Simulation summary

Compound & Space group & System & Theory & Remark & ε$_{∞}$ & measured \\
\hline
spinel CoCr2O4 & Fd-3m & on the r2SCAN+D3 structure & HSE06 hybrid DFT & on the structure from r²SCAN+D3 & 4.74 & - \\
anglesite (PbSO4) & Pnma & - & r²SCAN0 & - & 3.26 & - \\
CuGd$_{2}$O$_{4}$ & I4/mmm, No. 139 & DFT+U geometry obtained with the r2SCAN functional & r²SCAN+U with independent particles and HSE06's gap & - & 4.71 & electronic permittivity = 5.9 (single crystal, in the basal plane, 300 K, infrared reflectance) \\
orthoferrite FeTbO$_{3}$ & - & - & BLYP & - & 11.7 & electronic permittivity = 4.82 (orthorhombic perovskite, single crystal, along a, 300 K, infrared reflectivity fit) \\
rutile-type MnF$_{2}$ & - & - & DFT (PBEsol) & - & 3.04 & electronic permittivity = 2.25 (rutile, single crystal, along c, infrared reflectivity) \\
thortveitite-type Mn2P2O7 & C2/m & on the r2SCAN+rVV10 structure & HSE06 hybrid DFT & on the structure from r²SCAN+rVV10 & 2.92 & - \\
Na2W2O7 & Cmce & - & PBE0 & - & 2.91 & - \\
monoclinic Li$_{2}$CO$_{3}$ & - & - & r²SCANh & - & 2.30 & - \\
KTP-type RbTiO$_{5}$As & - & - & DFT (PBE) & - & 3.79 & - \\
monoclinic Ti$_{2}$Nd$_{2}$O$_{7}$ & P2$_{1}$, No. 4 & - & DFT-LDA & - & 5.65 & - \\
beryllonite (sodium beryllium phosphate) & - & - & PBE+D3 & - & 2.54 & - \\
rock-salt CaO & Fm-3m & - & BLYP & - & 3.69 & electronic permittivity = 3.33 (rocksalt) \\
perovskite ZnKF$_{3}$ & Pm-3m, No. 221 & - & B3LYP & - & 2.18 & electronic permittivity = 2.17 (single crystal, infrared reflectivity at room temperature) \\
BaNd2CuO5 & P4/mbm & on the r2SCAN structure & HSE06 hybrid DFT & on the structure from r²SCAN & 4.44 & - \\
TiLi$_{2}$GeO$_{5}$ & P4/nmm, No. 129 & - & DFT-LDA & - & 3.85 & - \\
wurtzite CdS & P6$_{3}$mc, No. 186 & r2SCAN+rVV10 optimized structure & HSE06 hybrid DFT & on the structure from r²SCAN+rVV10 & 5.09 & electronic permittivity = 5.38 \\
α-Mo$_{3}$Bi$_{2}$O$_{12}$ & - & r2SCAN+rVV10 optimized structure & r2SCAN meta-GGA & - & 5.25 & - \\
MnWO4 (manganese tungsten oxide) & P2/c & at the r2SCAN geometry & HSE06 hybrid DFT & on the structure from r²SCAN & 4.90 & electronic permittivity = 5.48 (monoclinic wolframite-type, single crystal, along b, 10 K, polarized infrared reflectivity) \\
tetragonal spinel NbZnLiO$_{4}$ & P4$_{3}$22, No. 95 & - & DFT-LDA & - & 4.64 & - \\
scheelite WSrO$_{4}$ & I4$_{1}$/a, No. 88 & - & RPBE & - & 3.28 & - \\
orthorhombic Sb$_{2}$Se$_{3}$ & Pnma, No. 62 & r2SCAN+rVV10 optimized structure & r²SCAN+rVV10 with independent particles and r²SCAN+rVV10's gap & - & 16.6 & electronic permittivity = 13.7 (Sb2S3 type, single crystal, in the basal plane, 300 K, infrared reflectivity) \\
ilmenite NiTiO3 & R-3 & - & revPBE & - & 7.91 & - \\
orthorhombic GeS & Pnma & - & DFT-LDA & - & 17.5 & electronic permittivity = 14.8 (along c) \\
CaTa2O6 & Pnma & - & DFT (PBEsol) & - & 5.00 & - \\
Li$_{2}$SO$_{4}$·H$_{2}$O & P2$_{1}$, No. 4 & - & r²SCAN0 & - & 2.11 & - \\
SrGeO3 & Pm-3m & - & HSE06 hybrid DFT & - & 3.99 & - \\
Al2Mo3O12 & P21/c & - & PBE+D3 & D3 may have made this false & 3.25 & - \\
hexagonal perovskite Ta$_{4}$Ba$_{5}$O$_{15}$ & - & using r2SCAN+D4 cell and atomic positions & r2SCAN meta-GGA & - & 4.40 & - \\
Be2SiO4 & R-3 & - & r²SCANh & - & 2.69 & - \\
BiTeI & P3m1, No. 156 & - & revPBE & it relaxed far from the starting structure & 6.63 & electronic permittivity = 19 (in the basal plane) \\
rocksalt NaBr & Fm-3m, No. 225 & - & B3LYP & - & 2.65 & electronic permittivity = 2.6 (rocksalt, long-wavelength electronic) \\
InBr & Cmcm & - & HSEsol & - & 7.27 & electronic permittivity = 6.5 \\